## Ca$_2$MgAsSb [No. 36], at 6 GPa
revM11 results
calculated direct gap E$_g$,dir: 6.117 eV

## WRu$_3$Al$_2$ [No. 123]
optB88-vdW results
average volume per atom: 14.0 Å^3/atom

## montroydite (HgO) [Pnma]
r2SCAN+D3(BJ) results
lowest zone-center optical phonon frequency (negative if imaginary): 36.28 cm^-1

## CdY$_2$ScN [No. 123]
DFT (r2SCAN) results
electronic DOS in a window of about ±0.2 eV centered on the Fermi energy: 0.582 states/eV per atom
ħω_p (directional average): 1.645 eV
unscreened plasma energy in the basal plane: 1.483 eV
bare c-axis plasma frequency ω$_p$,c: 1.929 eV
product of resistivity and electron mean free path, averaged over directions: 34.45 10⁻¹⁶ Ω m²
product of resistivity and electron mean free path in the ab plane: 41.90 10⁻¹⁶ Ω m²

## SrPdBr$_6$ [No. 148]
GW (G₀W₀@HSE06) results
calculated E$_{gap}$: 2.86 eV

## Ba$_2$InPO$_6$ [No. 225], +1.5% (001) biaxial strain
DD-r2SCANH results
calculated direct gap E$_g$,dir: 3.006 eV

## FeAuF$_6$ [No. 148], +1.6% (10-10) biaxial strain
hybrid DFT (HSE06) results
calculated E$_{gap}$: 2.52 eV

## TaNbN [No. 157]
DFT (PBEsol) results
average volume per atom: 13.1 Å^3/atom

## HfPtAl [No. 194]
DFT-LDA results
electronic DOS in a window of about ±0.2 eV centered on the Fermi energy: 0.769 states/eV per atom

## MgCdZn$_2$S$_4$ [No. 38]
MACE-MPA-0+D3(BJ) (machine-learned potential) results
formation enthalpy: -0.97 eV per atom

## Rb$_2$CrF$_4$ [No. 139]
DFT (PBEsol) results
remark: without LO-TO splitting
maximum zone-center phonon frequency (no LO-TO splitting): 406 cm^-1

## HfGe [No. 194], starting prototype: wurtzite
r2SCAN-L results
remark: doubtful
avg. Fermi velocity v$_F$: 4.586 10⁵ m/s

## NaH2N [Pmmn]
HSEsol results
calculated direct gap E$_g$,dir: 3.381 eV

## WS$_2$ [No. 166]
GFN1-xTB (tight binding) results
lowest zone-center optical phonon frequency (negative if imaginary): 249.2 cm^-1

## YCoH$_6$ [No. 166]
DFT (PBEsol) results
θ$_D$ from the mean sound velocity: 615.1 K

## Ba$_4$PbTe$_5$ [No. 139]
DFT (r2SCAN) results
average volume per atom: 42.3 Å^3/atom

## α-PbO2-type GeO2 [Pbcn], +3% shear strain between [010] and [100]
r2SCAN+D3(BJ)-ATM results
remark: without LO-TO splitting
maximum zone-center phonon frequency (no LO-TO splitting): 831 cm^-1
experimental value: unstrained GeO2 (rutile, P42/mnm): highest zone-centre phonon = 870 cm⁻¹ (single crystal, B2g, Raman)

## Al$_2$BP$_2$As [No. 119], -0.8% (001) biaxial strain
PET-OMat-S (machine-learned potential) results
ΔE vs. the undeformed cell: 1.130 meV/atom
average in-plane normal stress (+ tensile, − compressive): -1.250 GPa

## YAl$_2$CNO [No. 166]
evGW@r2SCAN results
calculated direct gap E$_g$,dir: 2.146 eV

## Sr$_3$Sn$_2$O$_7$ [No. 65]
DFT (PBEsol) results
lowest zone-center optical phonon frequency (negative if imaginary): -54.06 cm^-1
mean clamped-ion dielectric constant: 4.208
n$_∞$ (orientational average): 2.051

## Sr$_2$AlAsO$_6$ [No. 225], uniaxial [111] strain of -1%
HSE03 results
calculated E$_{gap}$: 3.05 eV

## CaTiPt$_2$Ge [No. 119]
HISS results
average volume per atom: 18.8 Å^3/atom

## Sc$_2$ZnAl$_3$ [No. 194]
DFT-LDA results
formation enthalpy: -0.48 eV per atom

## Ag$_2$GaAlS$_4$ [No. 82]
DFT (PBEsol) results
lowest zone-center optical phonon frequency (negative if imaginary): 35.13 cm^-1
mean clamped-ion dielectric constant: 6.782
c-axis lattice thermal conductivity at 300 K: 1.118 W/(m·K)
n$_∞$ (orientational average): 2.604

## Ca$_6$Se$_3$O$_2$ [No. 12], +1% biaxial strain in (001), no Poisson relaxation
DFT (PBEsol) results
remark: without LO-TO splitting
maximum zone-center phonon frequency (no LO-TO splitting): 295 cm^-1

## NaAg$_2$TlCl$_6$ [No. 146]
vdW-DF3-opt2 results
average volume per atom: 24.6 Å^3/atom

## ZnHg$_3$S$_3$Se [No. 160]
DFT (PBEsol) results
lowest zone-center optical phonon frequency (negative if imaginary): 18.92 cm^-1
isotropic average of the lattice thermal conductivity tensor at 300 K: 0.547 W/(m·K)
phonon thermal conductivity perpendicular to the c-axis at 300 K: 0.669 W/(m·K)
orientation-averaged phonon thermal conductivity at 300 K for isotopically pure material: 0.550 W/(m·K)

## VAl [Cmmm]
LAK results
electronic DOS in a window of about ±0.2 eV centered on the Fermi energy: 0.609 states/eV per atom
avg. Fermi velocity v$_F$: 3.959 10⁵ m/s

## CaYPt$_2$ [No. 123], uniaxial [001] strain of +0.75%
hybrid DFT (HSE06) results
lowest zone-center optical phonon frequency (negative if imaginary): 69.59 cm^-1

## SrS$_2$ [No. 71]
hybrid DFT (HSE06) results
remark: without LO-TO splitting
maximum zone-center phonon frequency (no LO-TO splitting): 501 cm^-1
experimental value: SrS2 (C2/c): highest zone-centre phonon = 474 cm⁻¹ (nanostructure, Raman)

## AuNi [No. 221]
MACE-MPA-0 (machine-learned potential) results
average volume per atom: 14.5 Å^3/atom

## ScRhTe [F-43m], +2.25% biaxial strain in the (001) plane, other dimensions held
rev-vdW-DF2 results
remark: without LO-TO splitting
maximum zone-center phonon frequency (no LO-TO splitting): 202 cm^-1